{"compound": "Ba3P3O10Cl", "space_group": "Pca21", "system": "on the r2SCAN structure", "method": "LC-ωPBE", "computed Eg^dir [eV]": 12.57}
{"compound": "cubic BAs", "space_group": "F-43m", "system": "on the r2SCAN structure", "measured": "smallest direct gap 4.12 eV (298 K, ellipsometry)", "method": "HISS", "computed Eg^dir [eV]": 4.54}
{"compound": "orthorhombic Ba5In4Te4S7", "space_group": "Imm2", "system": "at the r2SCAN+rVV10 geometry", "measured": "band gap 2.13 eV (optical absorption edge)", "method": "r2SCANh", "computed Eg^dir [eV]": 2.19}
{"compound": "delafossite CuAlO2", "space_group": "R-3m", "method": "B3LYP", "computed Eg^dir [eV]": 4.50}
{"compound": "cadmium(II) telluride (CdTe)", "system": "at the r2SCAN+rVV10 geometry", "measured": "band gap 1.45 eV (298 K)", "method": "PBE0", "computed Eg^dir [eV]": 2.17}
{"compound": "tetragonal Tl6SI4", "space_group": "P4/mnc", "system": "at the r2SCAN+rVV10 geometry", "measured": "band gap 2.04 eV", "method": "G0W0@PBE", "computed Eg^dir [eV]": 2.41}
{"compound": "monoclinic dilead trioxide (Pb2O3)", "space_group": "P21/c", "method": "HSE06", "computed Eg^dir [eV]": 2.28}
{"compound": "tetragonal thallium monosulfide", "space_group": "I4/mcm", "system": "at the r2SCAN+rVV10 geometry", "measured": "TlS (α-NaFeO2 type, R-3m): optical gap 1.0 eV (normal conditions, approximate, optical absorption)", "method": "QSGW", "computed Eg^dir [eV]": 2.21}
{"compound": "monoclinic lithium zirconium oxide", "space_group": "C2/c", "measured": "smallest direct gap 5.5 eV (powder, UV-vis diffuse reflectance)", "method": "HSE06", "computed Eg^dir [eV]": 5.59}
{"compound": "SrCd2Sb2", "space_group": "P-3m1", "system": "on the r2SCAN+rVV10 structure", "method": "HSE06 with spin-orbit coupling", "computed Eg^dir [eV]": 0.44}
{"compound": "iridarsenite (iridium diarsenide)", "method": "HSEsol", "computed Eg^dir [eV]": 1.70}
{"compound": "tetragonal dodecacalcium hepta-aluminate (Ca12Al14O33)", "space_group": "I-4", "measured": "Ca12Al14O33 (I-43d): band gap 7.0 eV (stoichiometric insulating C12A7, approximate)", "method": "PBEsol", "computed Eg^dir [eV]": 2.06}